compound	symmetry	case	functional	calculated smallest direct gap [eV]	lab value
HfPtS4	P2/m	-4.5% uniaxial strain along [001]	HSE06@PBE	1.595	-
cubic calcium titanium oxide	-	-	r2SCAN meta-GGA	2.794	CaTiO3 (orthorhombic perovskite, Pnma): smallest direct gap = 3.5 eV (Gamma-Gamma, approximate)
ordered MgSe0.25Te0.75	P3m1, trigonal	(0001)-plane biaxial strain: +1.5%, cell clamped out of plane	vdW-DF-cx	2.140	-
cadmium metastannate	C2/m, monoclinic	+2% biaxial strain parallel to (010)	DFT-LDA	0.288	unstrained CdSnO3 (Pnma): band gap = 3.0 eV (powder)
ordered Sn0.625Ge0.375O	Cm, monoclinic	under an applied pressure of 1.5 GPa	HSE06@PBE	2.273	-
Ba2CaAs2	Cmc21	-	HSE06@PBE	1.561	-
ordered Mg0.5Zn0.5O	Cm, monoclinic	uniaxially strained by -1.2% along [010]	HSE06@PBE	3.599	Mg0.5Zn0.5O (alloy, P63mc): band gap = 4.5 eV (film)
ZrSiN2O	Cc	-	DFT (PBEsol)	3.362	-
cubic BZO	-	uniaxial [111] strain of +1.6%, laterally clamped	GW (G0W0@PBE)	4.779	unstrained BaZrO3 (cubic perovskite, Pm-3m): smallest direct gap = 4.89 eV (UV-visible transmittance)
InGaN2	P3m1	-	HSEsol	1.240	In0.5Ga0.5N (alloy, wurtzite, P63mc): band gap = 1.75 eV (film, 295 K, optical absorption)
kyawthuite (bismuth antimonate)	-	-	PBEsol+D3(BJ)	2.625	-
ZnSnO2	P4mm	at 3 GPa	vdW-DF-cx	1.374	-
RbSrInP2	P-4m2	-	PBE0@PBE	1.977	-
TaO2Cl	P4/mmm	-	HSE06@PBE	3.946	-
Li2TaSbO6	P4/m, tetragonal	-	HSE06@PBE	4.201	-
BiSbSe2Te	-	nanosheet	SCAN	1.273	-
HfSnS2Se2	P3m1, trigonal	+3% biaxial strain parallel to (0001)	GW (G0W0@PBE)	1.963	-
ordered ZnS0.5Te0.5	P-4m2, tetragonal	-	GW (G0W0@PBE)	1.563	-
sodium orthoantimonate	P-43n, cubic	-2% biaxial strain parallel to (111)	HSE06@PBE	4.058	-
ordered Ge0.75Si0.25	R3m, rhombohedral	-1.2% biaxial strain parallel to (11-20)	HSEsol	0.927	-
antifluorite sodium telluride	-	uniaxially strained by +0.8% along [111]	SCAN	2.620	-
calcite-type gallium borate	-	-2.4% biaxial strain parallel to (0001)	HSE06@PBE	6.419	-
K2SrSnBr6	P4/m, tetragonal	under an applied pressure of 4 GPa	DFT-LDA	1.469	-
ordered GaP0.5As0.5	F-43m, cubic	-	r2SCAN meta-GGA	1.468	GaP0.5As0.5 (alloy, F-43m): smallest direct gap = 2.04 eV (polycrystal, 1e+17 carriers per cm³, 300 K, electroreflectance)